{"compound": "ZnThN2", "space_group": "P3m1", "method": "DFT-HSE06", "net magnetic moment μ [μ_B/atom]": 0.0}
{"compound": "ilmenite sodium antimonate", "space_group": "R3̄", "system": "H interstitial (Hᵢ)", "method": "derived from HSE06, and from the study of a defect (r²SCAN, against HSE06's band edges, with one trapped carrier's self-interaction removed), and from the study of a defect (r²SCAN, against HSE06's band edges)", "ΔE_f(H⁺) for E_F at the donor level of hydrogen [eV]": 1.31}
{"compound": "intermetallic Ti₄Ni₃Pd₉", "space_group": "Amm2", "system": "neutral Ni vacancy (V_Ni), Ni-rich", "method": "DFT-r2SCAN", "ΔE_f [eV]": 1.5}
{"compound": "CsRbAgNbS₄ (010) surface", "space_group": "C2/c", "system": "against: InP", "method": "band alignment (HSE06, as a correction to r²SCAN+rVV10)", "remark": "about 0.4 eV less on a face of like energy", "HSE06 conduction band offset relative to InP for the most stable surface [eV]": 2.27}
{"compound": "SrZn₄Se₅ (strontium zinc selenide)", "space_group": "P2₁3", "method": "r²SCAN+rVV10", "volume per atom [Å3/atom]": 24}
{"compound": "Lu2Ni17", "space_group": "P63/mmc", "method": "DFT-r2SCAN", "shear modulus μ [GPa]": 87, "Young's modulus of elasticity [GPa]": 224}
{"compound": "Ba₃ZnNb₃₂O₅₆ (barium zinc niobium oxide)", "space_group": "Pm", "method": "DFT-r2SCAN", "mass density [g/cc]": 6.27, "cohesive energy (E_coh) [eV per atom]": 6.76}
{"compound": "sulvanite-type copper tantalum sulfide", "method": "DFT-r2SCAN", "mass density [g/cc]": 5.02, "E_compound − E_competing phases [meV atom⁻¹]": -64, "cohesive energy (E_coh) [eV per atom]": 4.64}
{"compound": "bismuth sulfide (Bi₂S₃)", "space_group": "R3̄m", "method": "r²SCANh", "E_f [eV per atom]": -0.4, "experiment": "Bi2S3 (Pnma): formation enthalpy = -0.2966 eV/atom (298 K, tabulated standard enthalpy of formation)"}
{"compound": "LiGaSi₂O₆", "space_group": "P2₁/c", "method": "DFT-HSE06", "theoretical E_gap [eV]": 6.6}
{"compound": "MnIn₁₄GeTe₈Se₁₆", "space_group": "P1", "method": "r²SCAN+rVV10", "remark": "the magnetic order is undecided", "net magnetic moment μ [μ_B/atom]": 0.1}
{"compound": "KBaPdTaO₆", "space_group": "F4̄3m", "system": "neutral O vacancy (V_O), O-rich", "method": "r²SCAN+rVV10", "ΔE_f [eV]": 2.3}
{"compound": "Cd₂SnS₄ (cadmium tin sulfide)", "space_group": "I4̄", "method": "HSE06+D3", "theoretical minimum direct band gap [eV]": 2.46, "theoretical E_gap with SO coupling [eV]": 2.43, "mass density [g/cc]": 4.60, "E_compound − E_competing phases [meV atom⁻¹]": 42}
{"compound": "AgCuZnSnTe₄ (114) surface", "space_group": "I4̄", "method": "r²SCAN+rVV10", "surface energy per unit area [J m⁻²]": 0.5}
{"compound": "K₂ZnZrSe₄ (potassium zinc zirconium selenide)", "space_group": "Cm", "method": "r²SCAN+rVV10", "net magnetic moment μ [μ_B/atom]": 0.0}
{"compound": "intermetallic TaNb₂Ni₉", "space_group": "I4/mmm", "method": "DFT-r2SCAN", "mass density [g/cc]": 10.29, "E_compound − E_competing phases [meV atom⁻¹]": 5, "cohesive energy (E_coh) [eV per atom]": 5.52, "density of states at the Fermi level [per eV per atom]": 0.38}